Crystal; Symmetry; Case; Functional; Result; observed
AlBa₂N₃Ni; P2₁/c, #14; -; DFT (r2SCAN); atomic volume 18 Å^3/atom; -
LaN₆NbTa₂; C2/m, #12; no spin; DFT (r2SCAN); atomic volume 13 Å^3/atom; -
LaFeN2; P3121; -; DFT (r2SCAN); "maximum local magnetic moment 2.92 Bohr magnetons; magnetisation μ_0M 0.00 T; magnetic energy difference ΔE = E_other − E_FM (lowest-energy other order) -716.2 meV per magnetic atom"; -
Ni2Pt3; P-3m1; double counting: fixed, bands: r2scan, kelvin: 600; r2SCAN+DMFT at 600 K with a fixed double counting, paramagnetic; "gap in the paramagnetic DMFT spectral function 0.0 eV; DMFT long-time local moment along one axis in the paramagnetic state, maximum over sites 0.47 Bohr magnetons; largest unscreened (instantaneous) local moment along one axis within DMFT 1.04 Bohr magnetons"; -
α-Ga₂O₃; -; -; r2SCANh; atomic volume 10 Å^3/atom; Ga2O3 (C2/m): volume 10.44 Å³/atom (273 K, diffraction)
Al₂CoGa; Cm, #8; -; DFT (r2SCAN); "mass per unit volume 5.29 g cm⁻³; E_hull (compound itself excluded from the hull) 20 meV atom⁻¹; atomisation energy per atom 3.99 eV per atom; density of states at the Fermi level 0.27 per eV per atom"; -
Co₃Si; Cmcm, #63; (0 1 0)-oriented surface; DFT (PBEsol); WF 4.8 eV; -
BeH₄Mg; Cmcm, #63; -; DFT (r2SCAN); formation energy per atom -0.2 eV per atom; -
MgMo₂N₄; Pmma, #51; -; DFT (r2SCAN); "mass per unit volume 5.85 g cm⁻³; E_hull (compound itself excluded from the hull) 301 meV atom⁻¹; atomisation energy per atom 5.09 eV per atom; density of states at the Fermi level 0.49 per eV per atom"; -
Be₃P₂; P4₂/nmc, #137; -; DFT (r2SCAN); atomic volume 13 Å^3/atom; -
CuMgZn₃; P3m1, #156; -; DFT (r2SCAN); net magnetization 0.0 Bohr magnetons per atom; -
AlFe₁₆Si₁₁Ti₄; I4/mmm, #139; -; DFT (r2SCAN); bulk elastic modulus 259 GPa; -
AlPdRh₂Si₂; P2₁2₁2₁, #19; -; DFT (r2SCAN); formation energy per atom -0.8 eV per atom; -
As₃Hf₅Ta; Pnnm, #58; -; DFT (r2SCAN); bulk elastic modulus 151 GPa; -
BaCrMoTe₄; Pmma, #51; -; DFT (r2SCAN); atomic volume 34 Å^3/atom; -
Hf8MnB18; R-3m; -; DFT (r2SCAN); net magnetization 0.1 Bohr magnetons per atom; -
Ga₂MnO₆Sr; P4₂/mmc, #131; -; r2SCAN+U; atomic volume 12 Å^3/atom; -
rock-salt CrN; Fm-3m; (210) surface; DFT (r2SCAN); surface energy 2.5 J m-2; -
InNTa; Cmc2₁, #36; -; DFT (r2SCAN); "mass per unit volume 10.67 g cm⁻³; atomisation energy per atom 5.90 eV per atom; density of states at the Fermi level 0.19 per eV per atom"; -
Cr₃O₈Rb; P3̄, #147; -; DFT (r2SCAN); bulk elastic modulus 21 GPa; -
ordered In₀.₅Ga₁.₅S₃; P3̄1m, #162; -; r2SCAN+rVV10; net magnetization 0.0 Bohr magnetons per atom; -
F₅FeSr; C2/c, #15; -; DFT (r2SCAN); formation energy per atom -3.3 eV per atom; -
Al₂Mo₃N₆; P6₃/mcm, #193; -; DFT (r2SCAN); formation energy per atom -1.0 eV per atom; -
CoGa₃Ti₂V₄; R3m, #160; -; DFT (r2SCAN); "mass per unit volume 6.65 g cm⁻³; atomisation energy per atom 4.40 eV per atom; density of states at the Fermi level 0.369 per eV per atom"; -